GdN (Fm-3m) | r2SCAN+D3 | net magnetic moment μ: 3.50 Bohr magnetons per atom; vs measured: saturation moment per atom 3.3 μB (0 K)
Al₃U (Pm-3m, #221), geometry: r2SCAN | RPA | ΔEf: -0.11 eV per atom; vs measured: formation enthalpy -27.3 kcal/mol (298 K)
C15 ZrMo2 (Fd-3m) | rVV10 | net magnetic moment μ: 0.00 Bohr magnetons per atom
UN (Fm-3m) | BEEF-vdW | ΔEf: -1.32 eV per atom; vs measured: formation enthalpy -290.8 kJ/mol (rock-salt)
C15 V₂Ta | r2SCAN, corrected for spin-orbit coupling | ΔEf: -0.13 eV per atom
Cu₂CeSi₂ (I4/mmm, #139) | PBE0 | cell volume per atom: 16.7 Å³ per atom; vs measured: volume 16.59 Å³/atom (198 K, diffraction)
MAX-phase Ti₂GeC | optB88-vdW | elastic stiffness constant C33: 291 GPa | elastic stiffness constant C44: 115 GPa | elastic stiffness constant C66: 102 GPa
high-temperature Ru₂Ge₃ | optB88-vdW | cell volume per atom: 15.7 Å³ per atom; vs measured: volume 14.76 Å³/atom (diffraction)
BaMgF4 (Cmc21) | r2SCAN+D3 | polycrystalline shear modulus G: 35.1 GPa | aggregate Young's modulus: 88.4 GPa | Poisson coefficient ν in the isotropic approximation: 0.259 | elastic stiffness constant C11: 146 GPa | elastic stiffness constant C12: 34.5 GPa | elastic stiffness constant C13: 67.1 GPa; vs measured: shear modulus 33.18 GPa (orthorhombic, 293 K, Hill average of single-crystal constants, ultrasonic pulse), Poisson's ratio 0.269 (orthorhombic, 293 K, Hill average of measured single-crystal constants, ultrasonic pulse)
BaHgS2 (Pmc21) | BEEF-vdW | lattice parameter a: 4.293 angstrom | lattice parameter b: 14.702 angstrom | lattice parameter c: 7.487 angstrom; vs measured: a = 4.217, b = 14.409, c = 7.335 Å (296 K, diffraction, on the paper's own axes)
ZnTe (F-43m, #216), using r2SCAN+D4 cell and atomic positions | DFT-r2SCAN | ε∞: 7.83; vs measured: electronic permittivity 7.28 (sphalerite)
NdB₆ (Pm-3m, #221) | AM05 | cell volume per atom: 9.9 Å³ per atom; vs measured: volume 10.05 Å³/atom (diffraction)